Calculated properties

## ordered Al0.5Ga0.5P (R3m)
r2SCAN meta-GGA results
directionally averaged hole effective mass (harmonic mean): 0.283 mₑ

## defect chalcopyrite ZnGa2S4 (I-4)
DFT (PBE) results
directionally averaged hole effective mass (harmonic mean): 0.473 mₑ

## wurtzite BN, +2.25% shear deformation between [11-20] and [0001]
DFT (PBEsol) results
directionally averaged hole effective mass (harmonic mean): 0.686 mₑ
strain energy per atom: 3.099 meV atom⁻¹
shear stress component: 7.487 GPa

## SrMg2N2 (P-3m1)
r2SCAN meta-GGA results
directionally averaged hole effective mass (harmonic mean): 0.549 mₑ

## rock-salt SrSe (Fm-3m)
r²SCAN+D3(BJ) results
directionally averaged hole effective mass (harmonic mean): 0.467 mₑ

## MgGeN2 (P3m1)
DFT (PBEsol) results
remark: doubtful: the gap is so narrow that the bands may be inverted
directionally averaged hole effective mass (harmonic mean): 0.373 mₑ

## ordered LiI0.75Br0.25 (Pm-3m)
r2SCAN meta-GGA results
directionally averaged hole effective mass (harmonic mean): 0.847 mₑ

## NaInO2 (R-3m), uniaxial [0001] strain of -1.5%
PBE+D3(BJ) results
remark: doubtful
directionally averaged hole effective mass (harmonic mean): 1.508 mₑ

## nitratine (NaNO3)
PBE+D3 results
remark: doubtful
directionally averaged hole effective mass (harmonic mean): 6.983 mₑ

## B3 AlAs
r2SCAN meta-GGA results
directionally averaged hole effective mass (harmonic mean): 0.267 mₑ

## ZrCoBi (F-43m)
DFT (PBEsol) results
directionally averaged hole effective mass (harmonic mean): 1.189 mₑ
Hill-averaged shear modulus GH: 69.42 GPa
polycrystalline Young's modulus (Hill): 177.6 GPa
C11: 260.6 GPa
C12: 70.39 GPa

## KO3Br (R3m), (0001)-plane biaxial strain: +3.6%
GLLB-SC results
directionally averaged hole effective mass (harmonic mean): 2.082 mₑ

## CaZn2As2 (P-3m1), at 2 GPa
DFT (PBEsol) results
directionally averaged hole effective mass (harmonic mean): 0.149 mₑ

## AlBNP (P3m1), uniaxial [11-20] strain of -0.5%
DFT-LDA results
directionally averaged hole effective mass (harmonic mean): 0.405 mₑ
strain energy per atom: 0.311 meV atom⁻¹
applied uniaxial stress (σ > 0 for tension): -1.791 GPa

## wurtzite BP (P63mc), at 4 GPa
PBE+D3(BJ) results
directionally averaged hole effective mass (harmonic mean): 0.368 mₑ

## Sr2ZnN2 (I4/mmm), +2.25% biaxial strain in the (001) plane, other dimensions held
vdW-DF-C09 results
remark: doubtful
directionally averaged hole effective mass (harmonic mean): 0.784 mₑ

## NaNCO (R3m)
DFT-LDA results
directionally averaged hole effective mass (harmonic mean): 2.154 mₑ

## zinc-blende SiGe (F-43m)
r2SCAN meta-GGA results
directionally averaged hole effective mass (harmonic mean): 0.158 mₑ

## cubic KTaO3, 10 GPa
LAK results
remark: doubtful
directionally averaged hole effective mass (harmonic mean): 1.452 mₑ

## CaMgSi2O6 (R-3)
DFT (PBE) results
remark: doubtful
directionally averaged hole effective mass (harmonic mean): 5.114 mₑ

## 3C-SiC, uniaxial [110] strain of -2%
rSCAN results
directionally averaged hole effective mass (harmonic mean): 0.478 mₑ
experiment: unstrained SiC (3C, F-43m): hole mass = 0.45 m_e

## MgO (Fm-3m)
DFT (PBEsol) results
directionally averaged hole effective mass (harmonic mean): 0.843 mₑ
Hill-averaged shear modulus GH: 124.9 GPa
polycrystalline Young's modulus (Hill): 296.4 GPa
C11: 292.0 GPa
C12: 90.36 GPa
experiment: shear modulus = 131 GPa, Young's modulus = 300 GPa (rock-salt), C11 = 294 GPa (periclase, single crystal, 298 K), C12 = 95.1 GPa (293 K)

## CsBr (Fm-3m), using the CsI cell parameters
DFT (PBEsol) results
remark: doubtful
directionally averaged hole effective mass (harmonic mean): 1.894 mₑ

## rock salt SrS
optB88-vdW results
directionally averaged hole effective mass (harmonic mean): 0.513 mₑ

## CaMoO4 (I41/amd)
r2SCAN meta-GGA results
remark: doubtful
directionally averaged hole effective mass (harmonic mean): 8.709 mₑ

## B2AsSb (R3m), uniaxial strain ∥ [0001]: +3%, transverse dimensions constant
r2SCAN meta-GGA results
directionally averaged hole effective mass (harmonic mean): 0.216 mₑ
strain energy per atom: 12.38 meV atom⁻¹
applied uniaxial stress (σ > 0 for tension): 8.106 GPa

## Pb2SnSSe2 (I4mm)
r2SCAN meta-GGA results
directionally averaged hole effective mass (harmonic mean): 0.255 mₑ

## zinc blende CdTe (F-43m), under biaxial strain of +3.6% in the (001) plane, other dimensions fixed
r2SCAN meta-GGA results
directionally averaged hole effective mass (harmonic mean): 0.186 mₑ
strain energy per atom: 21.18 meV atom⁻¹
average in-plane stress (tensile positive): 2.664 GPa
experiment: unstrained CdTe (F-43m): hole mass = 0.72 mₑ (of the heavy hole)

## CdCS3 (R-3c)
DFT-LDA results
remark: doubtful
directionally averaged hole effective mass (harmonic mean): 0.822 mₑ

## PbZnS2 (P6_3mc)
DFT (PBEsol) results
directionally averaged hole effective mass (harmonic mean): 0.587 mₑ

## Ga2AlAs3 (I-4m2), +0.75% uniaxial strain along [100]
r2SCAN meta-GGA results
directionally averaged hole effective mass (harmonic mean): 0.168 mₑ
strain energy per atom: 0.495 meV atom⁻¹
applied uniaxial stress (σ > 0 for tension): 0.896 GPa

## MgCdHgS3 (P3m1)
DFT (PBEsol) results
directionally averaged hole effective mass (harmonic mean): 0.254 mₑ
Hill-averaged shear modulus GH: 16.94 GPa
polycrystalline Young's modulus (Hill): 46.42 GPa
C11: 89.37 GPa
C12: 49.27 GPa